DFT results

According to r2SCAN0, CsBaCl3 [Pm-3m] has a computed direct band gap of 7.15 eV, a volumetric mass density of 2.92 g/cm3 and a ΔE vs. competing phases of 97 meV/atom.

At the HSEsol level, Li2BaMg2Te4 [P2/m, no. 10] shows a net magnetization of 0.0 μ_B/atom.

At the DFT (PBE) level, FeBe4Si [F-43m, no. 216] shows an atomic volume of 8 Å3/atom.

At the r2SCAN+rVV10 level, Cu2OsBr6 [R-3, no. 148] shows a net magnetization of 0.0 μ_B/atom.

According to a study of an altermagnet's splitting in HSE06 (with r2SCAN+rVV10's k-mesh correction), orthorhombic AgF2 has a HSE06-calculated average altermagnetic (AM) splitting of opposite-spin bands of 0.040 eV.

At the r2SCAN+U+rVV10 level, Mn4NI5 [P31m] shows an E_form of -0.7 eV per atom.

According to PBEsol+DMFT at 600 K, paramagnetic, cubic MnV2O4 (double counting: following, kelvin: 600) has a computed energy gap of the paramagnetic state from dynamical mean-field theory of 0.8 eV, a largest long-time local moment (z component, paramagnetic DMFT) of 4.8 Bohr magnetons and a largest DMFT instantaneous on-site magnetic moment (z component) of 4.82 Bohr magnetons.

According to r2SCAN meta-GGA, Ag2AuIn4Sn2 [I4/mmm, no. 139] has a net magnetization of 0.0 μ_B/atom.

According to r2SCAN+rVV10, HfSiS [P4/nmm, no. 129] has an atomic volume of 16 Å3/atom. Experimentally, it has a volume of 16.52 Å³/atom (diffraction).

According to r2SCAN+rVV10, alpha-ThCl4 has a volumetric mass density of 4.71 g/cm3, a ΔE vs. competing phases of -365 meV/atom and an atomisation energy per atom of 4.93 eV per atom. When ThCl4 (I41/a) is measured, the density is 4.64 g/cm³ (tetragonal). When ThCl4 (I41/amd) is measured, the cohesive energy is 4.75 eV per atom (heats of formation).

At the DFT (PBE) level, Bi2Si2O7 [P-3, no. 147] shows a computed direct band gap of 3.47 eV.

According to HSE06 hybrid DFT, YAlTe3 [I-4m2] has a computed energy gap of 0.3 eV.

At the r2SCAN meta-GGA level, BaPd3Pb2 [Pmmn, no. 59] shows a net magnetization of 0.0 μ_B/atom.

According to r2SCAN meta-GGA, HfSCl [Pmmn] has a volumetric mass density of 6.01 g/cm3, a ΔE vs. competing phases of 26 meV/atom, an atomisation energy per atom of 5.41 eV per atom and a density of states at the Fermi level of 0.33 per eV per atom.

At the r2SCAN meta-GGA level, Eu2YBe2Si4 [P-3m1] shows a bulk modulus of 76 GPa.

According to r2SCAN+U, NiRuF6 [R-3] has a net magnetization of 0.0 μ_B/atom.

According to DFT (PBE), HoTa4C5 [R-3m, no. 166] has an E_form of -0.6 eV per atom.

According to DFT (PBE), cubic elpasolite Cs2KCrF6 has a volumetric mass density of 4.08 g/cm3, a ΔE vs. competing phases of -30 meV/atom and an atomisation energy per atom of 4.17 eV per atom.

At the DFT (PBE) level, Ba3LaBi2 [P4/mmm, no. 123] shows a computed energy gap of 0.0 eV.

According to r2SCAN+U, NaMnVF6 [P42nm, no. 102] (remark: the magnetic order is undecided) has a highest magnetic moment on any atom of 4.26 Bohr magnetons, a μ0M of 0.00 T and a magnetic energy difference ΔE = E_other − EFM (lowest-energy other order) of 0.0 meV per magnetic atom.

At the r2SCAN meta-GGA level, Cs2CdGeBr6 [P4mm, no. 99] shows a net magnetization of 0.0 μ_B/atom.

At the HSE06+D3 level, Ag3HgAsO4 [P1, no. 1] shows a computed direct band gap of 2.43 eV, a volumetric mass density of 8.11 g/cm3 and a ΔE vs. competing phases of -8 meV/atom.

According to DFT (PBE), YCo3 [R-3m, no. 166] has an E_form of -0.2 eV per atom.

According to DD-RSH-CAM with spin-orbit coupling, SrAlGeH [P3m1, no. 156] has a computed minimum direct energy gap less the fundamental gap with the dielectric-dependent range-separated hybrid DD-RSH-CAM of 0.63 eV.